DFT results

At the DFT (PBEsol) level, Re4As6S3 [R3m] ([11-20] axis strained uniaxially by +2%) shows a unit cell dimension a of 6.977 angstrom, a lattice parameter c of 17.05 angstrom, a density of 8.834 g/cm³, an average nearest-neighbor distance of 2.386 angstrom, a shortest S–X distance (X in the first shell) of 2.316 angstrom and a longest center-to-vertex distance in the S coordination polyhedron of 2.336 angstrom.
According to r²SCAN+rVV10, Sn2BiTaO6 [Pmm2] has a unit cell dimension a of 3.854 angstrom, a lattice constant b of 7.940 angstrom, a lattice parameter c of 5.255 angstrom, a density of 7.469 g/cm³ and an average nearest-neighbor distance of 2.057 angstrom.
According to rev-vdW-DF2, SnPS3 [C2/m] has a unit cell dimension a of 6.375 angstrom, a lattice constant b of 12.13 angstrom, a lattice parameter c of 6.867 angstrom, a density of 3.248 g/cm³, an average nearest-neighbor distance of 2.202 angstrom and a conventional unit cell angle β of 108.7 degrees. Experimentally, SnPS3 (monoclinic, second modification) has a density of 3.57 g/cm³ (X-ray density).
According to DFT (PBEsol), C15 CaAl2 [Fd-3m] (at 2 GPa) has a unit cell dimension a of 7.861 angstrom, a density of 2.572 g/cm³, an average nearest-neighbor distance of 2.939 angstrom, a shortest Ca–X distance (X in the first shell) of 3.259 angstrom, a longest center-to-vertex distance in the Ca coordination polyhedron of 3.404 angstrom and a relative volume change of -3.089 %. In experiments on CaAl2 (C15 Laves, Fd-3m) at ambient pressure, a = 8.02 Å. In experiments on CaAl2 (Fd-3m) at ambient pressure, the density is 2.405 g/cm³ (X-ray density).
According to DFT (PBEsol), Ba2NbSnO6 [P4/mmm] (at 12 GPa) has a unit cell dimension a of 5.708 angstrom, a lattice parameter c of 4.022 angstrom, a density of 7.378 g/cm³, an average nearest-neighbor distance of 2.177 angstrom and a ⟨dNN⟩ (Ba site, 12-fold coordination) of 2.851 angstrom.
At the DFT (r2SCAN) level, AlSiGeTaO8 [I-4m2] shows a unit cell dimension a of 6.256 angstrom, a lattice parameter c of 6.169 angstrom, a density of 6.006 g/cm³ and an average nearest-neighbor distance of 1.727 angstrom.
At the DFT (PBEsol) level, In2GaAl2N5 [R3m] (under biaxial strain of +2.4% in the (0001) plane) shows a unit cell dimension a of 3.355 angstrom, a lattice parameter c of 40.12 angstrom, a density of 5.391 g/cm³, an average nearest-neighbor distance of 1.958 angstrom, a shortest Al–X distance (X in the first shell) of 1.867 angstrom and a longest center-to-vertex distance in the Al coordination polyhedron of 2.009 angstrom.
According to DFT (PBEsol), Hf2Zr3C5 [R-3m] has a unit cell dimension a of 3.285 angstrom, a lattice parameter c of 40.22 angstrom, a density of 9.155 g/cm³, an average nearest-neighbor distance of 2.318 angstrom, a shortest C–X distance (X in the first shell) of 2.309 angstrom and a longest center-to-vertex distance in the C coordination polyhedron of 2.333 angstrom.
According to DFT (PBEsol), InGaAl2O6 [Cm] (+4.5% biaxial strain in the (010) plane) has a unit cell dimension a of 12.88 angstrom, a lattice constant b of 3.001 angstrom, a lattice parameter c of 6.156 angstrom, a density of 4.800 g/cm³, an average nearest-neighbor distance of 1.883 angstrom and a shortest O–X distance (X in the first shell) of 1.799 angstrom.
According to DFT (PBE), W2AuAl5 [P4/mmm] has a unit cell dimension a of 3.895 angstrom, a lattice parameter c of 8.293 angstrom, a density of 9.235 g/cm³, an average nearest-neighbor distance of 2.754 angstrom, a shortest Au–X distance (X in the first shell) of 2.754 angstrom and a longest center-to-vertex distance in the Au coordination polyhedron of 2.816 angstrom.
According to PBE+D3(BJ), ZnIn2S4 [P63mc] (-3% uniaxial strain along [1-100]) has a unit cell dimension a of 3.809 angstrom, a lattice parameter c of 24.50 angstrom, a density of 4.473 g/cm³, an average nearest-neighbor distance of 2.434 angstrom, a shortest S–X distance (X in the first shell) of 2.283 angstrom and a longest center-to-vertex distance in the S coordination polyhedron of 2.724 angstrom. In experiments on unstrained ZnIn2S4 (layered hexagonal), the density is 4.38 g/cm³. In experiments on unstrained ZnIn2S4 (polytype IIb, P63mc), a = 3.85, c = 24.68 Å (300 K).
According to PBE+D3(BJ), GaB3N2P2 [Cm] has a unit cell dimension a of 15.62 angstrom, a lattice constant b of 2.514 angstrom, a lattice parameter c of 5.131 angstrom, a density of 3.330 g/cm³, an average nearest-neighbor distance of 1.634 angstrom and a conventional unit cell angle β of 108.1 degrees.
At the r²SCAN+rVV10 level, GeF2 [P2_12_12_1] (remark: doubtful: two programs disagree under rev-vdW-DF2) shows a unit cell dimension a of 4.405 angstrom, a lattice parameter c of 7.945 angstrom and an average nearest-neighbor distance of 1.873 angstrom. When it is measured, a = 4.682, b = 5.158, c = 8.312 Å (diffraction, on the paper's own axes).
According to DFT (r2SCAN), GeSiO4 [P2_1] has a unit cell dimension a of 4.951 angstrom, a lattice constant b of 8.370 angstrom, a lattice parameter c of 5.095 angstrom, a density of 2.962 g/cm³, an average nearest-neighbor distance of 1.632 angstrom and a conventional unit cell angle β of 119.0 degrees.
At the PBE+D3(BJ) level, MnReS4 [P-1] shows a unit cell dimension a of 6.174 angstrom, a lattice constant b of 6.216 angstrom, a lattice parameter c of 6.332 angstrom, a density of 6.075 g/cm³, an average nearest-neighbor distance of 2.284 angstrom and a shortest S–X distance (X in the first shell) of 2.233 angstrom.
According to DFT (PBE), Li2Mn3C2 [Pbam] has a unit cell dimension a of 5.445 angstrom, a lattice constant b of 8.735 angstrom and a lattice parameter c of 2.677 angstrom.
At the DFT (PBEsol) level, MoAl12 [Im-3] ([111] axis strained uniaxially by -2%) shows a unit cell dimension a of 7.515 angstrom, a density of 3.287 g/cm³, an average nearest-neighbor distance of 2.707 angstrom, a shortest Al–X distance (X in the first shell) of 2.693 angstrom, a longest center-to-vertex distance in the Al coordination polyhedron of 2.903 angstrom and a ⟨ε⊥⟩ of 0.561 %. Experiment gives unstrained MoAl12 (Im-3) a density of 3.28 g/cm³ (pycnometric). Experiment gives unstrained MoAl12 (body-centred cubic, Im-3) a = 7.573 Å.
At the DFT (PBEsol) level, Al2NP [R3m] (under biaxial strain of +2% in the (11-20) plane) shows a unit cell dimension a of 3.484 angstrom, a lattice parameter c of 17.79 angstrom, a density of 2.683 g/cm³, an average nearest-neighbor distance of 2.038 angstrom, a shortest Al–X distance (X in the first shell) of 1.919 angstrom and a longest center-to-vertex distance in the Al coordination polyhedron of 2.108 angstrom.
At the DFT (PBEsol) level, Sn3SeTe2 [P-3m1] (under biaxial strain of -2.25% in the (0001) plane) shows a unit cell dimension a of 4.275 angstrom, a lattice parameter c of 10.94 angstrom, a density of 6.622 g/cm³, an average nearest-neighbor distance of 3.046 angstrom, a shortest Te–X distance (X in the first shell) of 3.114 angstrom and a longest center-to-vertex distance in the Te coordination polyhedron of 3.117 angstrom.
According to DFT (PBE), orthorhombic Tl2Ba2CuO6 [Cmce] (under biaxial strain of -0.8% in the (001) plane) has a unit cell dimension a of 5.469 angstrom, a lattice constant b of 23.66 angstrom, a lattice parameter c of 5.618 angstrom, a density of 7.703 g/cm³, an average nearest-neighbor distance of 2.150 angstrom and a shortest Tl–X distance (X in the first shell) of 2.030 angstrom. Measurements on Tl2Ba2CuO6 (Cmce) find a = 5.465, b = 23.246, c = 5.497 Å (diffraction, on the paper's own axes). Measurements on unstrained Tl2Ba2CuO6 (I4/mmm) find a density of 8.06 g/cm³.
According to DFT (PBEsol), SnGeSe4 [P2_1/c] ([010] axis strained uniaxially by +1.6%) has a unit cell dimension a of 6.762 angstrom, a lattice constant b of 6.756 angstrom, a lattice parameter c of 6.842 angstrom, a density of 5.415 g/cm³, an average nearest-neighbor distance of 2.561 angstrom and a shortest Ge–X distance (X in the first shell) of 2.777 angstrom.
According to PBE+D3(BJ), W2SSe3 [P3m1] has a unit cell dimension a of 3.245 angstrom, a lattice parameter c of 12.61 angstrom, a density of 9.196 g/cm³ and an average nearest-neighbor distance of 2.493 angstrom.
At the DFT (r2SCAN) level, HgZnSeTe [R3m] shows a unit cell dimension a of 4.350 angstrom, a lattice parameter c of 21.21 angstrom, a density of 6.773 g/cm³, an average nearest-neighbor distance of 2.556 angstrom, a shortest Se–X distance (X in the first shell) of 2.440 angstrom and a longest center-to-vertex distance in the Se coordination polyhedron of 2.691 angstrom.
At the DFT (PBEsol) level, Sr2HfSnO6 [P4/mmm] shows a unit cell dimension a of 4.089 angstrom, a lattice parameter c of 8.121 angstrom, a density of 6.950 g/cm³ and an average nearest-neighbor distance of 2.202 angstrom.